Computed values

Cd2MnSeTe2 in Imm2 / r²SCAN / largest spin moment on one atom: 4.298 μB
La2TiGaO6 in No. 123, at a pressure of 5 GPa / GGA-PBEsol / largest spin moment on one atom: 0.310 μB
Sr2CuTeO6 in I4/m, +0.8% biaxial strain in the (001) plane / GGA-PBEsol / largest spin moment on one atom: 0.596 μB / energy relative to the unstrained cell: 0.861 meV/atom / mean in-plane stress, positive in tension: 1.443 GPa; vs measured: unstrained Sr2CuTeO6 (I4/m): ordered moment = 0.69 μB (for Cu, at 1.5 K, by neutron diffraction)
Li2CoAlF7 in Imma / r²SCAN / largest spin moment on one atom: 2.770 μB
Cs4Rb2V2O7 in No. 14 / r²SCAN / largest spin moment on one atom: 0.860 μB
Cr2IBr5, sheet, +1% biaxial strain in its plane / GGA-PBEsol / largest spin moment on one atom: 2.761 μB / energy relative to the unstrained cell: 1.108 meV/atom / mean in-plane stress, positive in tension: 0.395 N/m
TiV2NbO8 in No. 65, +2.4% biaxial strain parallel to (100), zero out-of-plane strain / HSE / largest spin moment on one atom: 1.190 μB
MgMnTe2 in No. 164 / DFT-LDA (remark: not the ground state) / largest spin moment on one atom: 4.613 μB
Sr2Cu2CrO5 in Immm / PBE+U / largest spin moment on one atom: 3.510 μB
HCrO2 in Pnma / PBE+U / largest spin moment on one atom: 2.905 μB
SrCa4Fe2O8 in No. 139 / r²SCAN / largest spin moment on one atom: 2.760 μB
Ba2ZrRuO6 in Fm-3m, on the lattice of Ba2TiRuO6 / HSE / largest spin moment on one atom: 1.135 μB
vanadium disulfide in No. 205, +2% biaxial strain parallel to (001) / revPBE / largest spin moment on one atom: 1.619 μB
MgCoO2 in Pmc21 / GGA-PBEsol / largest spin moment on one atom: 2.289 μB
alpha-manganese sulphate / PBE+U / largest spin moment on one atom: 4.670 μB; vs measured: ordered moment = 4.8 μB (for Mn, at 4.2 K, by neutron diffraction, on a polycrystal)
spinel ZFO in No. 227 / PBE+U / largest spin moment on one atom: 4.300 μB; vs measured: ordered moment = 3 μB (single crystal, for Fe, 6 K, single-crystal neutron diffraction)
Y6Co2Ga in No. 71 / GGA-PBE / largest spin moment on one atom: 0.000 μB
nickel stannate in No. 148 / GGA-PBE / largest spin moment on one atom: 1.576 μB
Cd2MnZnTe4 in No. 8 / rSCAN / largest spin moment on one atom: 4.264 μB
Na3VGe2O7 in No. 194 / r²SCAN / largest spin moment on one atom: 1.880 μB
Cs5Fe2MnO6 in I-42d / r²SCAN / largest spin moment on one atom: 4.170 μB
double perovskite strontium iron tungstate / r²SCAN / largest spin moment on one atom: 3.680 μB; vs measured: ordered moment = 3.86 μB (for Fe, 10 K, neutron powder diffraction)
2H-barium manganite in No. 194, moments aligned ferromagnetically / WC / largest spin moment on one atom: 2.652 μB; vs measured: BaMnO3 (P63/mmc): ordered moment = 1.31 μB (for Mn, 1.7 K, neutron powder diffraction)
cubic perovskite potassium nickel trifluoride / PBEsol+U / largest spin moment on one atom: 1.744 μB; vs measured: ordered moment = 2.2 μB (perovskite, for Ni)